Computed values

Formula & Space group & System & Theory & Remark & Result & measured \\
\hline
In5SnTe6 & P-3m1 & - & DFT-r2SCAN & - & RMS Fermi velocity vF,rms 6.29 10⁵ m/s; ħω_p,a 3.86 eV; ħω_p,b 3.86 eV; ħω_p,c 4.23 eV & - \\
Sc₃Zr₄Tc₁₆Al & P3m1, No. 156 & spin-orbit: if heavy & r2SCAN with the coupling to phonons & - & electronic heat capacity coefficient calculated with r2SCAN, after any correction for spin-orbit interaction 115.28 mJ/(mol K²) & - \\
Sc₃ZrN₄ & Cmmm, No. 65 & - & G0W0@r2SCAN & - & G0W0 electron lifetime at 2 eV 6.5 fs; G0W0 electron inelastic scattering length at 2 eV 4.8 nm; G0W0 electron inelastic scattering length at 5 eV 1.0 nm & - \\
Mg₆B₂N & P-6m2, No. 187 & - & DFT-PBEsol & - & shear modulus G 43 GPa; Young's modulus 107 GPa & - \\
Th₂Ta₂ON₄S₂ & I4/mmm, No. 139 & temperature: 300 & Boltzmann equation in r2SCAN & - & average κL (r2SCAN, 300 K) 10.9 W/m·K; lattice thermal conductivity along the least conductive direction at 300 K (BTE, r2SCAN) 4.23 W/m·K; ratio of maximum to minimum directional lattice thermal conductivity at 300 K from the Boltzmann transport equation with the r2SCAN functional 3.38; average phonon linewidth-to-frequency ratio at 300 K from the Boltzmann transport equation with r2SCAN 1.28 %; ratio of coherence conductivity κc to total lattice thermal conductivity κL at 300 K (BTE with the r2SCAN functional) 2.43 % & - \\
Ca2LaBiTe2 & P-3m1 & - & rev-vdW-DF2 & - & volume per atom 34 Å^3/atom & - \\
BeWO(PO₄)₂ & P2/c, No. 13 & (110) facet & DFT-r2SCAN & - & ionization potential (IP) 8.8 eV & - \\
Pt2VO6 & C2/m & temperature: 300 & DFT-HSE06 & without scattering by spins & average lattice thermal conductivity without isotope scattering at 300 K from the Boltzmann transport equation using HSE06 38.50 W/m·K & - \\
InN & F-43m & temperature: 300, grain: 20 & Boltzmann equation in PET-MAD, on a structure that the potential relaxed and DFT didn't & - & wave-like tunneling fraction of κL at 300 K from the Boltzmann transport equation with a machine learning potential 1.00 %; relative weight of the four-phonon channel in the scattering of phonons that carry heat, from MLIP-based Boltzmann transport at 300 K 9.0 %; Λ50 at 300 K (phonon BTE, MLIP) 237.3 nm; a-axis lattice thermal conductivity at 300 K (BTE, machine-learned potential) 112.54 W/m·K; BTE-calculated LTC along the b axis at 300 K using a machine-learning force field (MLFF) 112.54 W/m·K; MLIP-based BTE lattice thermal conductivity along c at 300 K 112.54 W/m·K & InN (P63mc): thermal conductivity 1.2 W/(cm K), thermal conductivity 120 W/(m K) (295 K) \\
ScVCoB₆ & Pmma, No. 51 & - & DFT-r2SCAN & - & volume per atom 8 Å^3/atom & - \\
SbNOF₆ & P-1, No. 2 & spin-restricted & r2SCAN+rVV10 & - & volume per atom 13 Å^3/atom & - \\
Sc₃NbAs₄ & P6₃/mmc, No. 194 & - & DFT-PBEsol & - & heat of formation -1.2 eV per atom & - \\